First-principles data

Within r2SCAN+D3(BJ), a 2D slab of orthorhombic ordered Zr0.75Ti0.25Se2 (Pmm2) (number of layers: 2) is found to have a calculated smallest valence-to-conduction band gap at the same k-point of 0.762 eV. Within DFT-LDA, MoSTe (P3m1) (remark: doubtful: it includes the strain energy of another functional's geometry) is found to have a formation enthalpy of -0.6 eV atom⁻¹. Within DFT (PBE), the (001) surface of rutile O2Sn (P4_2/mnm) (thickness t = 8.1 Å) is found to have an average nearest-neighbor distance of 2.026 Å, a separation of the film's two opposite outermost atomic planes of 6.723 Å and a minimum atomic pair distance r_min of 1.984 Å. Within DFT (PBE), the (11-20) surface of Li3InGa (R3m) (9.0 Å film) is found to have a vacuum work function of 3.5 eV. Within r2SCAN meta-GGA, the (100) surface of perovskite CaMnO3 (Pnma) (thickness t = 10.7 Å) (remark: not the ground state) is found to have a maximum site-projected spin moment of 2.834 Bohr magnetons. Within MACE-MPA-0 (machine-learned potential), W4Mo3 (I4/mmm) is found to have a mean atomic volume of 16 Å³ per atom. Within DFT-LDA, Au substituting for Ni (site 5 of 5) in Pt3Ni5Si8 (Pm) (1 in 10) is found to have a near-Fermi-level density of states (DOS, window half-width ≈ 0.4 eV) of 0.318 states/eV per atom. Tantalum at the tin position (site 2 of 2) in trigonal S7SeSn2Ti2 (P3m1) (1-in-6 replacement) was studied in DFT (PBE) (remark: doubtful: it includes the strain energy of another functional's geometry), where its substitutional energy equals -2.2 eV. Within DFT (PBE), a film, in (001) orientation, of ordered W0.5Mo0.5 (approximately 10 Å thick, {211} in cubic notation) is found to have a calculated band-gap energy of 0.0 eV. The (10-10) surface of δ′-NbN (P63/mmc) (10.2 Å film) was studied in DFT (PBEsol), where its average nearest-neighbor distance equals 2.150 Å, its separation of the film's two opposite outermost atomic planes equals 9.008 Å and its minimum atomic pair distance r_min equals 2.116 Å. Within SevenNet-l3i5 (machine-learned potential), tetragonal AgO4Sr2 (I4/mmm) (remark: without LO-TO splitting) is found to have a highest Γ-point phonon frequency of 560 1/cm. cubic ordered InSb0.75P0.25 (P-43m) was studied in rSCAN, where its calculated ε(lowest unoccupied) − ε(highest occupied) equals 0.000 eV. When Ta2O5 (phase not stated) is measured, the electron affinity is 3.3 eV. The (010) surface of Ta2O5 (Pmmn) (6.6 Å film) was studied in DFT (PBE), where its conduction band minimum below the vacuum level equals 3.6 eV. Within PBE0@PBE, the (100) surface of Al2SeS (Pmn21) (5.6 Å film) is found to have a calculated smallest valence-to-conduction band gap at the same k-point of 2.485 eV. Within r2SCAN meta-GGA, orthorhombic Li3PS4 (Fmm2) (-0.75% biaxial strain in the (110) plane, indexed on the ordered cell) is found to have a calculated largest gap near E_F of 3.159 eV and a calculated ε(lowest unoccupied) − ε(highest occupied) of 3.159 eV. Within SevenNet-l3i5 (machine-learned potential), a neutral nitrogen monovacancy (next to 4 In and 2 Sc) in monoclinic ordered Sc0.6In0.4N (C2/m) (30-atom cell, μ_i = μ_i(pure element)) is found to have a formation enthalpy of 1.4 eV. The (100) surface of orthorhombic Al2InP3 (Imm2) (thickness t = 7.9 Å) was studied in PET-MAD-S 1.6 (machine-learned potential), where its specific surface energy equals 0.9 J m⁻². Within r2SCAN+rVV10, the (100) surface of monoclinic Al2NiPt (P2_1) (thickness t = 4.7 Å) is found to have a vacuum work function of 4.7 eV. As measured, BaI2 (Pnma) has a volume of 42.18 Å³/atom (diffraction). orthorhombic BaI2 (Pnma) was studied in DFT (PBEsol), where its mean atomic volume equals 41 Å³ per atom. AlSb2BiTe5 (P3m1) was studied in DFT-LDA (remark: doubtful: the average over energy may be far from the value at the Fermi level itself, and can even change the other way), where its near-Fermi-level density of states (DOS, window half-width ≈ 0.4 eV) equals 0.322 states/eV per atom. Within r2SCAN meta-GGA, rhombohedral C2HfTa (R-3m) is found to have a near-Fermi-level density of states (DOS, window half-width ≈ 0.4 eV) of 0.229 states/eV per atom. Experimentally, PdS6Ta2 (C2/m) has a = 11.787, b = 3.272, c = 9.971 Å (diffraction, on the paper's own axes). Within rev-vdW-DF2, monoclinic PdS6Ta2 (C2/m) is found to have an a-axis length of 11.84 Å, a length of lattice vector b of 3.265 Å and a lattice parameter c of 9.971 Å. A neutral cadmium monovacancy in rhombohedral CdMgO6Sn2 (R3) (calculated in a cell of 40 atoms) was studied in DFT (PBEsol), where its total magnetic moment per cell equals 2 Bohr magnetons and its maximum site-projected spin moment equals 0.237 Bohr magnetons. Li4CaMgSi2 (R3m) was studied in PBE+D3(BJ), where its near-Fermi-level density of states (DOS, window half-width ≈ 0.4 eV) equals 0.184 states/eV per atom.